1. Cu2AgSbTe4 [I-42m]: DFT (r2SCAN) lattice constant a 6.220 Å, lattice constant c 12.22 Å, density 6.091 g/cm³, mean distance to the nearest neighbour 2.625 Å, shortest distance from Te to its first shell of neighbours 2.567 Å, longest distance from Te to its first shell of neighbours 2.819 Å
2. Fr6H2BrCl3 [Cm], -3% biaxial strain in the (100) plane: DFT (r2SCAN) lattice constant a 26.61 Å, lattice constant b 4.794 Å, lattice constant c 8.308 Å, density 5.035 g/cm³, mean distance to the nearest neighbour 3.424 Å, shortest distance from Cl to its first shell of neighbours 3.524 Å
3. AlGa2Sb3 [Pmm2]: DFT (r2SCAN) lattice constant a 4.350 Å, lattice constant b 13.05 Å, lattice constant c 6.144 Å, density 5.065 g/cm³, mean distance to the nearest neighbour 2.659 Å
4. BiInS3 [P21/m]: DFT (PBEsol) lattice constant a 6.553 Å, lattice constant b 3.873 Å, lattice constant c 9.856 Å, density 5.577 g/cm³, mean distance to the nearest neighbour 2.636 Å, β of the conventional cell 90.41 °
5. TlAsF4 [C2]: DFT (r2SCAN) (remark: doubtful: two programs disagree under PBEsol) lattice constant a 7.920 Å, lattice constant b 4.745 Å
6. Rh4ZrMg2Ge [P4/mmm]: DFT (r2SCAN) lattice constant a 4.321 Å, lattice constant c 6.414 Å, density 8.654 g/cm³, mean distance to the nearest neighbour 2.664 Å
7. HgYCsBr6 [P312]: DFT (r2SCAN) lattice constant a 7.281 Å, lattice constant c 8.153 Å, density 4.001 g/cm³, mean distance to the nearest neighbour 2.904 Å, shortest distance from Y to its first shell of neighbours 2.808 Å, longest distance from Y to its first shell of neighbours 2.808 Å
8. fergusonite NbLuO4, under biaxial strain of +2% in the (001) plane: hybrid DFT (HSE06) lattice constant a 7.127 Å, lattice constant b 11.08 Å, lattice constant c 5.067 Å, density 7.571 g/cm³, mean distance to the nearest neighbour 1.935 Å, shortest distance from O to its first shell of neighbours 1.849 Å; vs experiment: NbLuO4 (C2/c): a = 6.981, b = 10.827, c = 5.041 Å (single crystal, single-crystal X-ray diffraction, on the paper's own axes)
9. LuY2LaO6 [P3m1]: hybrid DFT (HSE06) lattice constant a 3.703 Å, lattice constant c 11.79 Å, density 6.969 g/cm³, mean distance to the nearest neighbour 2.296 Å
10. Mg2BN2Br [C2/c], 4 GPa: DFT (r2SCAN) lattice constant a 9.086 Å, lattice constant b 6.572 Å, lattice constant c 6.279 Å, density 3.171 g/cm³, mean distance to the nearest neighbour 1.787 Å, shortest distance from B to its first shell of neighbours 1.329 Å; vs experiment: Mg2BN2Br (C2/c): a = 9.151, b = 6.621, c = 6.476 Å (powder diffraction, on the paper's own axes); Mg2BN2Br (monoclinic) at ambient pressure: density = 3.004 g/cm³ (powder, X-ray density)
11. CoMnLa2Si6 [Amm2], under biaxial strain of -2.25% in the (001) plane: DFT (r2SCAN) lattice constant a 5.794 Å, lattice constant b 5.778 Å, lattice constant c 9.904 Å, density 5.611 g/cm³, mean distance to the nearest neighbour 2.413 Å, shortest distance from Si to its first shell of neighbours 2.267 Å
12. MnTe [Cmc2_1]: DFT (PBEsol) lattice constant a 4.378 Å, lattice constant b 7.374 Å, lattice constant c 7.184 Å, density 5.228 g/cm³, mean distance to the nearest neighbour 2.654 Å, shortest distance from Te to its first shell of neighbours 2.654 Å; vs experiment: MnTe (α, NiAs type, P63/mmc): density = 6.14 g/cm³ (from older lattice constants, X-ray lattice constants)
13. SrMg5 [F-43m]: DFT (PBEsol) lattice constant a 8.631 Å, density 2.161 g/cm³, mean distance to the nearest neighbour 3.220 Å
14. Al3NPAs [P3m1], +0.5% biaxial strain in the (11-20) plane: DFT (r2SCAN) lattice constant a 3.671 Å, lattice constant c 9.123 Å, density 3.147 g/cm³, mean distance to the nearest neighbour 2.147 Å, shortest distance from P to its first shell of neighbours 2.297 Å, longest distance from P to its first shell of neighbours 2.353 Å
15. La2Mn2O3Se2 [I4/mmm]: hybrid DFT (HSE06) lattice constant a 4.119 Å, lattice constant c 19.16 Å, density 6.065 g/cm³, mean distance to the nearest neighbour 2.368 Å; vs experiment: a = 4.139 Å (powder, 295 K, combined X-ray and neutron Rietveld refinement)
16. Pb2SiGe3 [Cm], 2 GPa: DFT (r2SCAN) lattice constant a 13.95 Å, lattice constant b 4.224 Å, lattice constant c 6.037 Å, density 6.815 g/cm³, mean distance to the nearest neighbour 2.483 Å, shortest distance from Ge to its first shell of neighbours 2.378 Å
17. IrPb2O3 [Immm]: DFT (r2SCAN) (remark: doubtful) lattice constant a 3.823 Å
18. Ga2BP3 [Cmc2_1], -1.5% uniaxial strain parallel to [010]: DFT (r2SCAN) lattice constant a 10.93 Å, lattice constant b 6.185 Å, lattice constant c 5.959 Å, density 4.010 g/cm³, mean distance to the nearest neighbour 2.099 Å, shortest distance from P to its first shell of neighbours 1.980 Å
19. Na3Fr2Cl5 [C2/m]: hybrid DFT (HSE06) lattice constant a 15.49 Å, lattice constant b 4.523 Å, lattice constant c 11.02 Å, density 3.618 g/cm³, mean distance to the nearest neighbour 2.926 Å, β of the conventional cell 124.6 °
20. Ru2CoAl3 [P-3m1]: DFT (r2SCAN) lattice constant a 4.152 Å, lattice constant c 5.091 Å, density 7.471 g/cm³, mean distance to the nearest neighbour 2.514 Å
21. chalcopyrite MgSiAs2 [I-42d], under biaxial strain of +3% in the (001) plane: hybrid DFT (HSE06) lattice constant a 6.098 Å, lattice constant c 10.21 Å, density 3.537 g/cm³, mean distance to the nearest neighbour 2.439 Å, shortest distance from Mg to its first shell of neighbours 2.662 Å, longest distance from Mg to its first shell of neighbours 2.662 Å; vs experiment: unstrained MgSiAs2 (I-42d): a = 5.908, c = 10.6 Å
22. In4GaP5 [I-4]: hybrid DFT (HSE06) lattice constant a 9.186 Å, lattice constant c 5.815 Å, density 4.629 g/cm³, mean distance to the nearest neighbour 2.464 Å, shortest distance from Ga to its first shell of neighbours 2.385 Å, longest distance from Ga to its first shell of neighbours 2.385 Å
23. Ti2Zr3Mg [P4/mmm]: DFT (r2SCAN) lattice constant a 3.051 Å, lattice constant c 13.71 Å, density 5.122 g/cm³, mean distance to the nearest neighbour 3.008 Å
24. RbGeO6I [P312]: DFT (r2SCAN) lattice constant a 5.035 Å, lattice constant c 6.430 Å, density 4.482 g/cm³, mean distance to the nearest neighbour 2.004 Å